First-principles data

Compound, Space group, Theory, Volume [Å³/atom], expt.
NiPrO3 perovskite, Pnma, PBE+U, 11.7, volume = 11.08 Å³/atom (diffraction)
Ti2LaKO6, Amm2, SevenNet-l3i5+D3(BJ) (machine-learned potential), 12.0, -